Q: What does revTPSS give for Sc2Pt3Si2 in Pbam?
A: The V/N is 15.8 Å^3/atom.
As measured, Sc2Pt3Si2 (Pbam) has a volume of 15.87 Å³/atom (298 K, diffraction).

Task: estimate the r2SCAN meta-GGA result for MnCoAs in P4/nmm, tetragonal.
Answer: V/N 13.8 Å^3/atom

Task: estimate the r2SCAN meta-GGA result for Sr4Pt5 in Cmce.
Answer: V/N 25.0 Å^3/atom

Task: estimate the GGA-PBEsol result for Mg₂Pt₂H in Cmce, orthorhombic.
Answer: V/N 13.0 Å^3/atom

Task: estimate the HSE06+D3 result for PtTiF₇ in C2/c, monoclinic.
Answer: V/N 13.5 Å^3/atom

Q: What does r2SCAN+rVV10 give for KYSn₄S₁₀ in C2/m, monoclinic?
A: The V/N is 25.8 Å^3/atom.

Q: What does r2SCAN+rVV10 give for Sc2RuZn in P4/mmm?
A: The V/N is 17.3 Å^3/atom.

Task: estimate the r2SCAN+rVV10 result for CuNi4Se5 in Cmc21.
Answer: V/N 16.7 Å^3/atom

Task: estimate the r2SCAN meta-GGA result for Ba₄Ni₂O₇ in C2/m, monoclinic.
Answer: V/N 15.9 Å^3/atom

Q: What does r2SCAN meta-GGA give for NaAgSiF6 in P321?
A: The V/N is 13.5 Å^3/atom.

Q: What does r2SCAN meta-GGA give for Sr₃MgGeP₄ in P4̄2m, tetragonal?
A: The V/N is 31.3 Å^3/atom.

Task: estimate the r2SCAN+rVV10 result for Pd2Au2MoTe5 in P-1.
Answer: V/N 23.5 Å^3/atom

Task: estimate the r2SCAN meta-GGA result for YFe₃Al₂ in P6/mmm, hexagonal.
Answer: V/N 15.7 Å^3/atom

Q: What does r2SCAN meta-GGA give for 1T-ZrS2 in P-3m1?
A: The V/N is 24.0 Å^3/atom.

Task: estimate the r2SCAN meta-GGA result for Ti2BC in C2/m.
Answer: V/N 10.7 Å^3/atom

Q: What does r2SCAN+U give for Mo₂O₃ in P6₃/mcm, hexagonal?
A: The V/N is 12.3 Å^3/atom.